When trigonal BeZnSe2 [P3m1] (sheared by +1.5% between the [0001] and [11-20] axes) is calculated with r2SCAN meta-GGA, the energy relative to the unstrained cell is 0.472 meV/atom and the shear stress is 0.499 GPa. When rhombohedral Fe3SeO6 [R3] (at the lattice parameters of Fe3SO6) is calculated with rSCAN, the magnetic moment is 0.40 μB per atom. We ran PBE+D3(BJ) on trigonal Hf3S4Se2 [P-3m1] (biaxial ε∥ = +1%, (0001) plane) and found that its volume is 22.8 Å³ per atom. We ran TASK on vacancy-ordered double perovskite cesium tellurium iodide and found that its calculated smallest direct gap is 2.179 eV. We ran DFT (PBE) on PbCuTiO4 [I4mm] and found that its formation energy is -1.51 eV per atom. We ran DFT (PBE) on hexagonal Zr3C2 [P63/mmc] and found that its volume is 16.1 Å³ per atom. We ran GFN1-xTB (tight binding) on B3N2P [Imm2] (+1.6% uniaxial strain along [100]) and found that its calculated smallest direct gap is 3.932 eV. We ran DFT (PBE) on orthorhombic HfSnSi2O8 [Immm] and found that its volume is 10.3 Å³ per atom. We ran DFT (PBEsol) on CaCoSi2O6 pyroxene (uniaxial [010] strain of +1%) and found that its volume is 11.0 Å³ per atom. In the lab, unstrained CaCoSi2O6 (C2/c) shows a volume of 11.09 Å³/atom (diffraction). We ran DFT (PBEsol) on InGaSb2 [P3m1] (+2% biaxial strain in the (0001) plane) and found that its energy relative to the unstrained cell is 6.703 meV/atom and its mean in-plane stress, positive in tension is 1.828 GPa. When rhombohedral ZrSn3Te8 [R-3m] is calculated with PET-OMat-S (machine-learned potential), the lowest optical phonon at the zone centre (negative if imaginary) is 13.96 cm⁻¹. We ran rev-vdW-DF2 on trigonal HfSSe [P3m1] (sheared by +1.5% between the [0001] and [1-100] axes) and found that its lowest optical phonon at the zone centre (negative if imaginary) is 107.4 cm⁻¹. We ran GW (G₀W₀@PBE) on trigonal ordered Sc0.5Ga0.5N [P3m1] (at the lattice parameters of ScAlN2) and found that its calculated smallest direct gap is 3.343 eV. We ran DFT (PBE) on Ni3Ag3Sb2 [P4mm] (remark: doubtful: it includes the strain energy of another functional's geometry) and found that its formation energy is 0.06 eV per atom. When LaYV2O6 [P4/mmm] is calculated with DFT (PBEsol), the density of states within about 0.2 eV of the Fermi level is 0.666 states/eV per atom, the spin polarisation near the Fermi level is 47.40 % and the largest spin moment on one atom is 0.966 μB. When orthorhombic YTaO4 (yttrium tantalate) [Cmmm] is calculated with WC (remark: without LO-TO splitting), the highest zone-center phonon is 806 cm⁻¹. Measurements on YTaO4 (M fergusonite (monoclinic)) find a highest zone-centre phonon of 825 cm⁻¹ (Raman-active modes only, Raman spectroscopy). When trigonal ScGa4BN6 [P3m1] is calculated with MACE-MPA-0 (machine-learned potential) (remark: without LO-TO splitting), the highest zone-center phonon is 973 cm⁻¹. We ran DFT (PBE) on hexagonal BaSrMn2O6 [P-6m2] (remark: not the ground state; doubtful: the gap is so narrow that the bands may be inverted) and found that its electron effective mass is 0.83 electron masses. When Na2O [Pn-3m] is calculated with DFT (PBE), the calculated band gap is 0.64 eV. We ran DFT (PBEsol) on tetragonal Hf4N3 [I4/mmm] (uniaxial [001] strain of -1.5%) and found that its lattice constant a is 4.502 Å, its lattice constant c is 8.896 Å, its density is 13.92 g/cm³, its mean distance to the nearest neighbour is 2.189 Å, its shortest distance from Hf to its first shell of neighbours is 2.143 Å and its longest distance from Hf to its first shell of neighbours is 2.253 Å. When monoclinic ZrCl4 (zirconium tetrachloride) [P2/c] (biaxial ε∥ = -0.75%, (010) plane) is calculated with PBE+D3(BJ), the lowest optical phonon at the zone centre (negative if imaginary) is 44.12 cm⁻¹, the mean electronic relative permittivity is 3.403 and the long-wavelength refractive index (mean over directions) is 1.845. We ran DFT (PBE) on Zn2SnSiO6 [R3] and found that its formation energy is -1.76 eV per atom. We ran PET-MAD-S 1.6 (machine-learned potential) on trigonal TiO2 (titanium dioxide) [P3221] and found that its bulk modulus is 75 GPa. Measurements on TiO2 (rutile, P42/mnm) find a bulk modulus of 216 GPa (isothermal). We ran LAK on WMnB8 [P2/m] and found that its magnetic moment is 0.07 μB per atom. We ran RPBE on tetragonal RhCoAl2 [P4/mmm] (uniaxial [100] strain of +0.75%) and found that its volume is 12.9 Å³ per atom. We ran DFT (PBEsol) on monoclinic AgAsO2 [C2] (uniaxial [001] strain of +1.5%) and found that its energy relative to the unstrained cell is 0.456 meV/atom and its uniaxial stress, positive in tension is 0.734 GPa. We ran vdW-DF2 on orthorhombic ordered Cd0.25Zn0.75O [Amm2] and found that its hole mass (harmonic mean over directions) is 0.264 m_e. We ran DFT (PBEsol) on tetragonal Ag2PbSnTe4 [I-4] (biaxial ε∥ = +1.6%, (001) plane) and found that its energy relative to the unstrained cell is 1.396 meV/atom and its mean in-plane stress, positive in tension is 0.387 GPa. We ran revTPSS on T′-La2CuO4 [I4/mmm] (remark: doubtful) and found that its density of states within about 0.2 eV of the Fermi level is 0.110 states/eV per atom. When tetragonal PtCuAl4 [P4/mmm] is calculated with DFT (PBE), the lattice constant a is 4.231 Å, the lattice constant c is 5.761 Å, the density is 5.902 g/cm³, the mean distance to the nearest neighbour is 2.547 Å, the shortest distance from Al to its first shell of neighbours is 2.542 Å and the longest distance from Al to its first shell of neighbours is 2.992 Å. When tetragonal Y2TiAlO6 [P4/mmm] is calculated with SevenNet-l3i5 (machine-learned potential), the elastic constant C44 is 60.22 GPa, the Poisson's ratio (Hill average) is 0.334, the longitudinal speed of sound in a polycrystal is 7.618 km/s, the transverse speed of sound in a polycrystal is 3.803 km/s and the elastic Debye temperature is 570.9 K. We ran HSE06 hybrid DFT on a sheet of As4Se3S3 (+2% uniaxial strain along a shortest lattice vector, other dimensions held) and found that its calculated smallest direct gap is 3.122 eV.